First-principles data

Calculations on MgBeZn2Se4 [R3m] (on the lattice of MgBeZn2S4) with hybrid DFT (HSE06) yield a calculated smallest direct gap of 3.553 eV.

With GW (G₀W₀@r2SCAN), we obtain for Sr2CdSe3 [Immm, no. 71] a calculated smallest direct gap of 2.648 eV.

With DFT (r2SCAN), we obtain for Ga2SeTe2 [Imm2] (+2% biaxial strain in the (001) plane) a calculated smallest direct gap of 1.395 eV. Experimentally, unstrained Ga2SeTe2 (defect zincblende with ordered vacancy planes, F-43m) has a band gap of 1.22 eV (optical transmission and reflectance).

With DFT (r2SCAN), we obtain for ordered Ga0.75Al0.25N [P-43m, no. 215] (+2.4% equibiaxial strain in (001), other strain components zero) a calculated smallest direct gap of 2.379 eV. When Ga0.75Al0.25N (alloy, P63mc) is measured, the band gap is 3.95 eV (film, 106 nm, 300 K, spectroscopic ellipsometry).

Calculations on CsAsTe2 [R3m, no. 160] with DD-r2SCANH yield a calculated smallest direct gap of 1.557 eV.

With optB88-vdW, we obtain for ordered BeGeP1.5Sb0.5 [C2, no. 5] a calculated smallest direct gap of 0.905 eV.

With DFT (r2SCAN), we obtain for ScNbO4 [Cmc21, no. 36] a calculated smallest direct gap of 3.545 eV. Measurements on ScNbO4 (monoclinic wolframite-type, P2/c) find a band gap of 4.8 eV (powder, UV-vis diffuse reflectance).

Calculations on Ca2LaNbO6 [R3, no. 146] (+2% equibiaxial strain in (0001), other strain components zero) with hybrid DFT (HSE06) yield a calculated smallest direct gap of 5.347 eV.